Within r²SCAN, chalcopyrite CdSiP2 (remark: without LO-TO splitting) is found to have a highest optical phonon frequency at Γ of 477 1/cm.
MoW2O9 (#65) was studied in PET-OMat-S (machine-learned potential) (remark: without LO-TO splitting), where its highest optical phonon frequency at Γ equals 933 1/cm.
VF2 (#136) (+1% biaxial strain in the (001) plane, other dimensions held) was studied in PBEsol (remark: without LO-TO splitting), where its highest optical phonon frequency at Γ equals 452 1/cm.
PbSiC2 (#115) (on the lattice of SnSiC2) was studied in PBE (remark: without LO-TO splitting), where its highest optical phonon frequency at Γ equals 726 1/cm.
Within PBE, CsRbClI (R3m) (remark: without LO-TO splitting) is found to have a highest optical phonon frequency at Γ of 101 1/cm.
AlN (#225) (-1.5% biaxial strain in the (110) plane) was studied in CHGNet 0.3.0 (machine-learned potential) (remark: without LO-TO splitting), where its highest optical phonon frequency at Γ equals 408 1/cm. In experiments on AlN (F-43m), the highest zone-centre phonon is 646 cm⁻¹ (film, infrared spectroscopic ellipsometry).
Within PBE+D3(BJ), PbHgSeTe (P63mc) (+2.4% biaxial strain in the (0001) plane, other dimensions held) (remark: without LO-TO splitting) is found to have a highest optical phonon frequency at Γ of 156 1/cm.
Cd4SSeTe2 (#156) was studied in PET-OMat-S (machine-learned potential) (remark: without LO-TO splitting), where its highest optical phonon frequency at Γ equals 251 1/cm.